gamma-Y2Si2O7
functional: MACE-MPA-0 (machine-learned potential)
average volume per atom: 13 Å³/atom
experimental value: Y2Si2O7 (C2/m): volume = 12.92 Å³/atom (280 K, diffraction)

iron oxide Fe3O4 (space group Fd-3m), (110) biaxial strain, ε_∥ = +1.6%, ε_⊥ = 0
functional: TPSS
remark: not the ground state
magnetic moment: 0.9 Bohr magnetons per atom
experimental value: unstrained Fe3O4 (magnetite, Fd-3m): saturation moment per atom = 0.57 μB (approximate value)

indium aluminum oxide InAl3O6 (space group R3)
functional: WC
conduction-band effective mass: 0.36 m_0

Al3B5N8 (space group Amm2), 6 GPa
functional: r2SCAN+rVV10
remark: doubtful
conduction-band effective mass: 0.60 m_0

SiAl7 (space group P4/mmm)
functional: DFT (PBEsol)
electronic density of states near the Fermi level (within about 0.2 eV): 0.396 states/eV per atom

MoNbRe2 intermetallic (space group C2/m)
functional: DFT (r2SCAN)
crystallographic density D_x: 14.88 g/cm3
mean NN distance: 2.725 Å
a-axis lattice constant: 5.450 Å
lattice constant b: 8.920 Å
unit cell dimension c: 2.735 Å
lattice angle β of the conventional cell: 109.5 deg

BTaSi2 (space group R3m), at 8 GPa
functional: DFT (r2SCAN)
electronic density of states near the Fermi level (within about 0.2 eV): 0.344 states/eV per atom
average electron speed at the Fermi level: 6.241 10⁵ m/s

CdHgSSe (space group P3m1), uniaxial strain ε = +1.6% along [0001]
functional: hybrid DFT (HSE06)
theoretical E_g: 0.5 eV

SiGe5N8 (space group Pm), +0.8% biaxial strain in the (001) plane
functional: DFT (r2SCAN)
theoretical E_g: 2.9 eV

NiAs-type PtSb (space group P63/mmc), initial structure: P63/mmc
functional: LAK
average volume per atom: 22 Å³/atom
experimental value: volume = 20.10 Å³/atom (diffraction)

indium yttrium aluminum nitride InYAl2N4 (space group Pmm2), cell parameters taken from InScAl2N4
functional: PBE0
theoretical lowest direct bandgap: 2.678 eV

magnesium oxide MgO, (001) biaxial strain, ε_∥ = +2.4%, ε_⊥ = 0
functional: DFT (LDA)
conduction-band effective mass: 0.33 m_0

tungsten tin sulfide WSn3S8 (space group R-3m), (0001) biaxial strain, ε_∥ = -2.4%, ε_⊥ = 0
functional: DFT (PBE)
mean NN distance: 2.498 Å
smallest first-neighbour distance of tungsten: 2.420 Å
maximum first-shell W–neighbour separation r_max: 2.420 Å

potassium silver gold oxide KAg2AuO2 (space group Imm2)
functional: MACE-MPA-0 (machine-learned potential)
remark: doubtful: it relaxed to a cell whose proportions differ from the given one's by over 8%
average volume per atom: 21 Å³/atom

lead fluoride PbF2 (space group P212121), cell parameters taken from SnF2
functional: DFT (PBE)
remark: doubtful
direction-averaged hole mass m_h (harmonic mean): 2.441 m_0

Mg2CdPb intermetallic (space group Pmm2), (100) plane strained biaxially by -3%
functional: DFT (PBE)
a-axis lattice constant: 3.586 Å
lattice constant b: 5.184 Å
unit cell dimension c: 5.234 Å
crystallographic density D_x: 6.286 g/cm3
mean NN distance: 3.133 Å
smallest first-neighbour distance of cadmium: 3.104 Å

tantalum rhenium molybdenum phosphide TaReMoP3 (space group Amm2)
functional: DFT (r2SCAN)
electronic density of states near the Fermi level (within about 0.2 eV): 0.370 states/eV per atom

cobalt aluminum germanide Co4AlGe (space group P-6m2)
functional: DFT (r2SCAN)
electronic density of states near the Fermi level (within about 0.2 eV): 0.885 states/eV per atom
DOS spin polarization near E_F: -66.48 %
largest atomic spin magnetic moment: 1.813 μB

W2Mo2Ru3Rh intermetallic (space group Pm)
functional: DFT (PBE)
electronic density of states near the Fermi level (within about 0.2 eV): 0.804 states/eV per atom

Pd2Se3S (space group P21), (001) plane strained biaxially by +2%
functional: TPSS
electronic density of states near the Fermi level (within about 0.4 eV): 0.338 states/eV per atom

CuGe2 (space group I4/mmm)
functional: DFT (PBEsol)
crystallographic density D_x: 7.227 g/cm3
mean NN distance: 2.605 Å
a-axis lattice constant: 3.497 Å
unit cell dimension c: 7.845 Å
minimum nearest-neighbour distance for Cu: 2.605 Å

VFeF6 (space group P42/mcm)
functional: PBE+U
average volume per atom: 11 Å³/atom

barium strontium ruthenium oxide BaSrRu2O6 (space group Imm2), (001) plane strained biaxially by +2%
functional: DFT (LDA)
maximum first-shell Ru–neighbour separation r_max: 2.002 Å
(001) out-of-plane strain: -1.769 %

PdNi3 (space group Fm-3m), at 3 GPa
functional: DFT (PBEsol)
average volume per atom: 12 Å³/atom